{"formula": "LuN2", "sg": "Fm-3m, no. 225", "xc": "GGA-PBEsol", "volumetric mass density [g/cm³]": 9.037, "mean NN distance [Å]": 2.297, "cell parameter a [Å]": 5.304, "average of the 4 shortest interatomic distances from the N site [Å]": 2.297}
{"formula": "ordered Cd0.5Zn0.5Se", "sg": "P-3m1, no. 164", "xc": "rev-vdW-DF2", "volumetric mass density [g/cm³]": 5.391, "mean NN distance [Å]": 2.570, "cell parameter a [Å]": 4.256, "c-axis length [Å]": 13.19, "average of the 4 shortest interatomic distances from the Se site [Å]": 2.623}
{"formula": "CoCu4", "sg": "R-3m, no. 166", "xc": "r2SCAN meta-GGA", "volumetric mass density [g/cm³]": 9.143, "mean NN distance [Å]": 2.508, "cell parameter a [Å]": 2.508, "c-axis length [Å]": 31.32, "average of the 12 shortest interatomic distances from the Co site [Å]": 2.527}
{"formula": "ScBN2", "sg": "C2/m", "xc": "rVV10", "volumetric mass density [g/cm³]": 3.655, "mean NN distance [Å]": 1.656, "cell parameter a [Å]": 11.23, "b-axis lattice constant [Å]": 2.710, "c-axis length [Å]": 5.552, "β (conventional cell) [°]": 115.7}
{"formula": "CdZnTe2", "sg": "P3m1", "xc": "GGA-PBEsol", "volumetric mass density [g/cm³]": 5.798, "mean NN distance [Å]": 2.679, "cell parameter a [Å]": 4.421, "c-axis length [Å]": 7.326, "average of the 4 shortest interatomic distances from the Te site [Å]": 2.723}
{"formula": "CaCo2S4", "sg": "Fd-3m, no. 227", "xc": "r2SCAN meta-GGA", "volumetric mass density [g/cm³]": 3.682, "mean NN distance [Å]": 2.356, "cell parameter a [Å]": 10.11, "average of the 4 shortest interatomic distances from the S site [Å]": 2.386}
{"formula": "Mo3NbS8", "sg": "P-6m2, no. 187", "xc": "PBE+D3(BJ)", "volumetric mass density [g/cm³]": 5.022, "mean NN distance [Å]": 2.415, "cell parameter a [Å]": 3.186, "c-axis length [Å]": 23.98, "average of the 6 shortest interatomic distances from the Nb site [Å]": 2.441}
{"formula": "CsCdSb", "sg": "P4/nmm", "xc": "GGA-PBEsol", "volumetric mass density [g/cm³]": 5.746, "mean NN distance [Å]": 3.217, "cell parameter a [Å]": 4.896, "c-axis length [Å]": 8.852, "average of the 9 shortest interatomic distances from the Cs site [Å]": 3.856, "expt.": "a = 4.888 Å (single crystal, 100 K, single-crystal X-ray diffraction)"}
{"formula": "ZrTi3NbN5", "sg": "I4mm, no. 107", "xc": "GGA-PBE", "volumetric mass density [g/cm³]": 6.341, "mean NN distance [Å]": 2.118, "cell parameter a [Å]": 3.093, "c-axis length [Å]": 21.78, "average of the 6 shortest interatomic distances from the Nb site [Å]": 2.209}
{"formula": "Zn3Se2Te", "sg": "P-3m1, no. 164", "xc": "GGA-PBEsol", "volumetric mass density [g/cm³]": 6.748, "mean NN distance [Å]": 2.665, "cell parameter a [Å]": 3.787, "c-axis length [Å]": 9.545, "average of the 6 shortest interatomic distances from the Zn site [Å]": 2.706}
{"formula": "rock-salt RbCl", "sg": "Fm-3m, no. 225", "xc": "r2SCAN meta-GGA", "volumetric mass density [g/cm³]": 2.780, "mean NN distance [Å]": 3.306, "cell parameter a [Å]": 6.611, "average of the 6 shortest interatomic distances from the Cl site [Å]": 3.306, "expt.": "density = 2.76 g/cm³ (cubic, 298 K), a = 6.581 Å (298 K)"}
{"formula": "ordered Al0.25In0.75N", "sg": "Pmm2, no. 25", "xc": "PBE+D3(BJ)", "volumetric mass density [g/cm³]": 6.243, "mean NN distance [Å]": 1.988, "cell parameter a [Å]": 3.480, "b-axis lattice constant [Å]": 5.287, "c-axis length [Å]": 6.179, "average of the 3 shortest interatomic distances from the In site [Å]": 2.077}
{"formula": "Ag2NiSn", "sg": "F-43m, no. 216", "case": "-1.5% axial strain in the [001] direction", "xc": "GGA-PBEsol", "volumetric mass density [g/cm³]": 10.17, "mean NN distance [Å]": 2.752, "minimum distance from Sn to its nearest neighbors [Å]": 2.752, "largest Sn–ligand distance in the first coordination shell [Å]": 2.752, "average strain perpendicular to the loading direction [%]": 0.730}
{"formula": "SrPbTi2O6", "sg": "Fm-3m, no. 225", "case": "-1% (001) biaxial strain", "xc": "GGA-PBEsol", "volumetric mass density [g/cm³]": 6.837, "mean NN distance [Å]": 2.103, "minimum distance from O to its nearest neighbors [Å]": 1.936, "largest O–ligand distance in the first coordination shell [Å]": 1.970, "(001) out-of-plane strain [%]": 0.722}
{"formula": "Mg2MoB6", "sg": "P6/mmm, no. 191", "xc": "GGA-PBEsol", "volumetric mass density [g/cm³]": 4.227, "mean NN distance [Å]": 1.971, "cell parameter a [Å]": 3.014, "c-axis length [Å]": 10.46, "average of the 12 shortest interatomic distances from the Mo site [Å]": 2.407}
{"formula": "ordered CdS0.5Te0.5", "sg": "P6_3mc, no. 186", "xc": "GGA-PBEsol", "volumetric mass density [g/cm³]": 5.448, "mean NN distance [Å]": 2.600, "cell parameter a [Å]": 4.354, "c-axis length [Å]": 14.28, "average of the 4 shortest interatomic distances from the Cd site [Å]": 2.676}
{"formula": "Li2AuIn", "sg": "F-43m, no. 216", "xc": "GGA-PBEsol", "volumetric mass density [g/cm³]": 8.125, "mean NN distance [Å]": 2.786, "cell parameter a [Å]": 6.433, "average of the 8 shortest interatomic distances from the Au site [Å]": 2.786, "expt.": "a = 6.466 Å (diffraction)"}
{"formula": "Pb3SnRu2O9", "sg": "P4/mmm, no. 123", "xc": "GGA-PBEsol", "volumetric mass density [g/cm³]": 9.511, "mean NN distance [Å]": 2.133, "cell parameter a [Å]": 3.983, "c-axis length [Å]": 11.96, "average of the 6 shortest interatomic distances from the Ru site [Å]": 1.978}
{"formula": "CuInTe2", "sg": "R-3m", "xc": "GGA-PBEsol", "volumetric mass density [g/cm³]": 7.507, "mean NN distance [Å]": 2.821, "cell parameter a [Å]": 4.061, "c-axis length [Å]": 20.14, "average of the 6 shortest interatomic distances from the In site [Å]": 3.030, "expt.": "CuInTe2 (chalcopyrite, I-42d): density = 6.1 g/cm³"}
{"formula": "Ta4RuN5", "sg": "P-6m2", "xc": "r2SCAN meta-GGA", "volumetric mass density [g/cm³]": 13.76, "mean NN distance [Å]": 2.182, "cell parameter a [Å]": 2.946, "c-axis length [Å]": 14.37, "average of the 6 shortest interatomic distances from the Ru site [Å]": 2.336}
{"formula": "cubic Ag2O", "case": "-2.4% (001) biaxial strain", "xc": "GGA-PBE", "volumetric mass density [g/cm³]": 6.920, "mean NN distance [Å]": 2.085, "minimum distance from Ag to its nearest neighbors [Å]": 2.085, "largest Ag–ligand distance in the first coordination shell [Å]": 2.085, "(001) out-of-plane strain [%]": 4.493, "expt.": "unstrained Ag2O (cubic, Pn-3m): density = 7.143 g/cm³ (289.8 K)"}
{"formula": "spinel Si3N4", "xc": "GGA-PBE", "volumetric mass density [g/cm³]": 3.912, "mean NN distance [Å]": 1.822, "cell parameter a [Å]": 7.810, "shortest Si nearest-neighbor distance [Å]": 1.792, "expt.": "density = 4.03 g/cm³ (γ, spinel), a = 7.738 Å (γ, spinel)"}
{"formula": "AuAlAsCl", "sg": "P3m1, no. 156", "xc": "rev-vdW-DF2", "volumetric mass density [g/cm³]": 5.075, "mean NN distance [Å]": 2.516, "cell parameter a [Å]": 4.298, "c-axis length [Å]": 6.836, "average of the 4 shortest interatomic distances from the Al site [Å]": 2.616}
{"formula": "PdAuBi8", "sg": "C222", "xc": "GGA-PBEsol", "volumetric mass density [g/cm³]": 11.60, "mean NN distance [Å]": 2.916, "cell parameter a [Å]": 6.658, "b-axis lattice constant [Å]": 12.59, "c-axis length [Å]": 6.744, "average of the 4 shortest interatomic distances from the Bi site [Å]": 3.105}
{"formula": "SnZn3Hf4O12", "sg": "Im-3, no. 204", "case": "+0.8% axial strain in the [110] direction", "xc": "GGA-PBEsol", "volumetric mass density [g/cm³]": 8.593, "mean NN distance [Å]": 2.079, "minimum distance from O to its nearest neighbors [Å]": 2.020, "largest O–ligand distance in the first coordination shell [Å]": 2.079, "average strain perpendicular to the loading direction [%]": -0.264}
{"formula": "ordered InSe0.5S0.5", "sg": "P-3m1, no. 164", "case": "P3m1 atomic arrangement with 0% mixed pairs", "xc": "PBE+D3(BJ)", "volumetric mass density [g/cm³]": 5.071, "mean NN distance [Å]": 2.598}
{"formula": "RuIrCuNi", "sg": "P4mm, no. 99", "xc": "GGA-PBEsol", "volumetric mass density [g/cm³]": 13.91, "mean NN distance [Å]": 2.529, "cell parameter a [Å]": 2.667, "c-axis length [Å]": 6.974, "average of the 8 shortest interatomic distances from the Ni site [Å]": 2.514}
{"formula": "SrRuO3", "sg": "I4/mcm", "xc": "GGA-PBEsol", "volumetric mass density [g/cm³]": 6.596, "mean NN distance [Å]": 2.086, "cell parameter a [Å]": 5.489, "c-axis length [Å]": 7.911, "shortest Ru nearest-neighbor distance [Å]": 1.973, "expt.": "SrRuO3 (orthorhombic perovskite, Pnma): density = 6518 kg/m³, or 6.518 g/cm³"}
{"formula": "rock-salt GeSe", "sg": "Fm-3m", "xc": "GGA-PBEsol", "volumetric mass density [g/cm³]": 5.864, "mean NN distance [Å]": 2.779, "cell parameter a [Å]": 5.558, "average of the 6 shortest interatomic distances from the Se site [Å]": 2.779, "expt.": "a = 5.73 Å (high-temperature cubic B1); GeSe (orthorhombic, Pnma): density = 5.6 g/cm³ (298 K)"}
{"formula": "Y3Sc2N5", "sg": "R-3m, no. 166", "xc": "GGA-PBE", "volumetric mass density [g/cm³]": 5.269, "mean NN distance [Å]": 2.361, "cell parameter a [Å]": 3.364, "average of the 6 shortest interatomic distances from the Y site [Å]": 2.413}
{"formula": "ordered Si0.5Sn0.5", "sg": "Pm-3m, no. 221", "xc": "GGA-PBE", "volumetric mass density [g/cm³]": 5.729, "mean NN distance [Å]": 3.023, "cell parameter a [Å]": 3.491, "shortest Sn nearest-neighbor distance [Å]": 3.023}
{"formula": "TiNbS4", "sg": "I4_1/a, no. 88", "xc": "GGA-PBEsol", "volumetric mass density [g/cm³]": 4.077, "mean NN distance [Å]": 2.341, "cell parameter a [Å]": 5.987, "c-axis length [Å]": 12.23, "shortest Nb nearest-neighbor distance [Å]": 2.521}